Cr4KCsAs4 (C2/m) (at 3 gigapascals) was studied in LDA, where its calculated band gap equals 0.00 eV.
Within r²SCAN, Au3AsS3 (R3m) is found to have a density of 8.213 g/cm³, a mean distance to the nearest neighbour of 2.280 Å, a lattice constant a of 10.22 Å, a lattice constant c of 5.109 Å and a mean distance from the Au site to its 3 nearest neighbours of 2.617 Å.
Ti2HfSrBa2O9 (Cmmm) was studied in PBE+rVV10L, where its calculated smallest direct gap equals 2.194 eV.
Within Stillinger-Weber (force field), Cd2SSe (P3m1) (+1.5% uniaxial strain along [0001], other dimensions held) is found to have an energy relative to the unstrained cell of 2.019 meV/atom and a uniaxial stress, positive in tension of 1.633 GPa.
Within r²SCAN+D4, Ag3SI (R3) is found to have a mean electron mass of 0.20 electron masses.
SnHfCa2O6 (P4/mmm) was studied in SevenNet-0+D3(BJ) (machine-learned potential) (remark: without LO-TO splitting), where its top optical phonon equals 822 cm⁻¹.
Within PW91, Zr2CSn MAX phase is found to have a volume of 18.3 Å³ per atom.
B2NP (Cmm2) was studied in PBEsol0, where its calculated band gap equals 2.04 eV.
Within SevenNet-l3i5 (machine-learned potential), HfTaCSi (R3m) is found to have a bulk modulus of 172 GPa.
W2CsO6 (Fd-3m) (+2% equibiaxial strain in (001)) was studied in PBE, where its density of states within about 0.4 eV of the Fermi level equals 0.504 states/eV per atom, its energy relative to the unstrained cell equals 8.593 meV/atom and its mean in-plane stress, positive in tension equals 4.486 GPa.
Within SevenNet-0 (machine-learned potential), InLaSrO4 (I4mm) (remark: without LO-TO splitting) is found to have a top optical phonon of 649 cm⁻¹.
HgCaF2I2 (R-3m) was studied in PBE, where its volume equals 36.8 Å³ per atom.
Within PBE, BaSrIn2O5 (Cc) (+1% uniaxial strain along [100]) is found to have an energy relative to the unstrained cell of 0.438 meV/atom and a uniaxial stress, positive in tension of 0.834 GPa.
Within PBEsol, Hf3ZrO8 (C2/c) is found to have a calculated band gap of 4.34 eV.
When Fe (Im-3m) is measured, the volume is 11.64 Å³/atom (10 K, diffraction). α-Fe was studied in PBE, where its volume equals 11.6 Å³ per atom.
Fe3Co2Ni2 (Cm) (+3% biaxial strain in the (010) plane) was studied in PBEsol, where its lattice constant a equals 8.645 Å, its lattice constant b equals 3.865 Å, its lattice constant c equals 4.746 Å, its density equals 8.481 g/cm³, its mean distance to the nearest neighbour equals 2.380 Å and its shortest distance from Ni to its first shell of neighbours equals 2.375 Å.
CsCaI2Br (Pmmm) (+1% biaxial strain in the (001) plane) was studied in PET-OMat-S (machine-learned potential), where its volume equals 44.8 Å³ per atom.
Bi2Sr3O8 (R-3m) was studied in r²SCAN, where its hole mass (harmonic mean over directions) equals 0.942 m_e.
When InSb (sphalerite, F-43m) is measured, the band gap is 0.17 eV (300 K, direct). Within BLYP, wurtzite InSb is found to have a calculated band gap of 0.00 eV.
PtHfSe3Te (P3m1) was studied in PBE+D3(BJ), where its density of states within about 0.2 eV of the Fermi level equals 0.199 states/eV per atom.
Mn6O (P-31m) was studied in CHGNet 0.3.0 (machine-learned potential) (remark: doubtful: it relaxed to a cell whose proportions differ from the given one's by over 8%), where its volume equals 10.3 Å³ per atom.
Experiment gives HfO2 (Fm-3m) at ambient pressure a volume of 11.15 Å³/atom (diffraction). c-HfO2 (at 16 gigapascals) was studied in PET-OMat-S (machine-learned potential), where its volume equals 10.3 Å³ per atom.
Within PBE, Cd2AsI (R-3m) is found to have a density of states within about 0.2 eV of the Fermi level of 0.238 states/eV per atom and a mean Fermi velocity of 5.698 10⁵ m/s.
Sr2ZrRuO6 (I4/m) (-1% uniaxial strain along [001]) was studied in MACE-MPA-0 (machine-learned potential), where its energy relative to the unstrained cell equals 0.991 meV/atom and its uniaxial stress, positive in tension equals -2.376 GPa.
OsC2 (Pmmn) was studied in PET-OMat-S (machine-learned potential), where its energy of formation equals 0.86 eV per atom.
Ag5Cr2O6 (P-31m) was studied in PBE+U, where its volume equals 13.0 Å³ per atom.
Within HSE06@PBE, AlGa2PAs2 (Pm) (-2% equibiaxial strain in (001)) is found to have a calculated band gap of 1.73 eV.
Within HSE06, a two-dimensional crystal of Sc2SeTe2 is found to have a calculated band gap of 1.47 eV.
In experiments on GeO2 (rutile, P42/mnm) at ambient pressure, the band gap is 4.68 eV (10 K, optical absorption). rutile GeO2 (P42/mnm) (at 3 GPa) was studied in LDA, where its calculated band gap equals 1.70 eV.
AlYLa2O6 (P-6m2) (lattice fixed to that of La2ScAlO6) was studied in PBE (remark: doubtful), where its mean electron mass equals 0.78 electron masses.
Within PBE, scheelite HfGeO4 (under uniaxial strain of -1.5% in the [100] direction, other dimensions fixed) (remark: doubtful) is found to have a hole mass (harmonic mean over directions) of 1.339 m_e.
AuAg2Cl3 (P-3m1) was studied in PBEsol, where its volume equals 20.2 Å³ per atom.